Computed values

| Crystal | Space group | Case | Functional | Computed band gap [eV] | experiment |
|---|---|---|---|---|---|
| Cl1 O2 Sb1 Sr1 | P2₁/m, #11 | (010) facet, film 12.5 angstroms in thickness | HSE06 | 4.30 | - |
| AlGeSe | C2/m | - | LDA | 0.79 | - |
| Sb1 Te2 Ti2 | R3̄m, #166 | atomically thin sheet, layer count 3 | HSE06+D3(BJ) | 0.00 | - |
| Mg3Sc3Pd2Au | - | (10-10) film, about 12 Å thick (on the ordered crystal's own axes), with Cd for the outermost Mg | r2SCAN | 0.00 | - |
| rubidium lithium rhodium bromide (Rb₂LiRhBr₆) | P3̄m1, #164 | (112̄0) facet, film 7.3 angstroms in thickness | HSE06 | 3.18 | - |
| Mg2 P4 Pb1 Si1 | I4̄, #82 | - | rMGGAC | 1.61 | - |
| Pd-Cu-Ga compound Pd₂Cu₃Ga₈ | Cmmm, #65 | (010) facet, film 12.3 angstroms in thickness | HSE06 | 0.00 | - |
| Ag4Cd2SnGeS8 | Pm | - | r2SCAN | 0.89 | - |
| ordered MoSe₀.₅S₁.₅ | Pm, #6 | - | GW (G0W0@PBEsol) | 1.23 | MoSe0.5S1.5 (alloy, P63/mmc): optical gap 1.79 eV (1 layer, photoluminescence) |
| palladium zirconium arsenide (PdZrAs₂) | P4/nmm, #129 | (100) facet, film 5.8 angstroms in thickness | HSE06 | 0.00 | - |
| barium strontium gold oxide (Ba₂SrAu₃O₆) | C2/m, #12 | - | TM | 0.00 | - |
| K-Au-Sn compound KAu₃Sn₃ | Pmmn, #59 | (100) facet, film 7.0 angstroms in thickness | vdW-DF-C09 | 0.00 | - |
| Cd1 Pb2 Se1 Te2 | P3m1, #156 | (112̄0) facet, film 6.6 angstroms in thickness | HSE06 | 1.19 | - |
| lanthanum tin iodide (La₂SnI₂) | P3̄m1, #164 | atomically thin sheet, 1L nanosheet | r2SCAN+D3(BJ) | 0.49 | - |
| At4 Ba4 Pb1 | - | (001) slab, thickness t ≈ 11 Å (ordered-cell indices) | TASK | 1.26 | - |
| scheelite GdVO₄ | - | - | PBEsol | 2.80 | - |
| Ag1 Ba1 Sb1 Se3 | P2₁/m, #11 | (010) facet, film 12.7 angstroms in thickness | HISS+SOC | 1.88 | - |
| potassium calcium arsenide (KCaAs) | P4/nmm, #129 | - | HSE06 | 2.04 | - |
| tungsten arsenide (WAs₂) | Cmc2₁, #36 | (010) facet, film 5.9 angstroms in thickness | HSE06 | 0.00 | - |
| Ca1 Ge1 Pt1 Si2 | I4mm, #107 | (100) facet, film 8.5 angstroms in thickness | HSE06 | 0.00 | - |
| Mn-Ni-Sn compound MnNiSn | P6₃/mmc, #194 | (101̄0) facet, film 11.2 angstroms in thickness | HSE06 | 0.00 | - |
| BaCdOS | - | (11-20) film, about 8 Å thick (on the ordered crystal's own axes) | HISS+SOC | 3.73 | - |
| Ca1 O6 S2 | R3, #146 | - | HISS | 8.02 | - |
| VN | I41md | (110) surface, 6.6 Å film | HISS | 1.29 | bulk VN (NaCl type, Fm-3m): band gap 0 eV (a metal, no gap) |